DFT (r2SCAN) gives face-centered cubic Au (+4.5% (001) biaxial strain) a calculated band-gap energy of 0.00 eV. In experiments on unstrained Au (Fm-3m), the band gap is 0 eV (a metal, no gap).
PET-OMAD-S (machine-learned potential) gives trigonal TaNbS3Se (P3m1, No. 156) (remark: doubtful: it includes the strain energy of another functional's geometry) a ΔE_f of -1.06 eV atom⁻¹.
PBE+U gives monoclinic Mg2Nb2VO8 (C2/c, No. 15) a ΔE_f of -2.96 eV atom⁻¹.
DFT-PBE predicts that monoclinic InSb3Se2Te4 (Pm, No. 6) (remark: doubtful: it includes the strain energy of another functional's geometry) has a ΔE_f of -0.21 eV atom⁻¹.
PBE+U predicts that monoclinic Bi3MnWO9 (P2_1, No. 4) has a maximum site-projected spin moment of 3.880 Bohr magnetons.
DFT-PBE predicts that rhombohedral PdAuAgBi (R-3m, No. 166) (external pressure of 5 GPa) has a DOS within ~0.2 eV of E_F of 0.297 states/eV per atom.
DFT-PBEsol gives La2TiGaO6 (P4/mmm) (at 10 GPa) a ΔV/V_0 of -4.520 %.
PBE0@PBE gives rhombohedral SrAl2HfO6 (R32, No. 155) a calculated band-gap energy of 6.33 eV.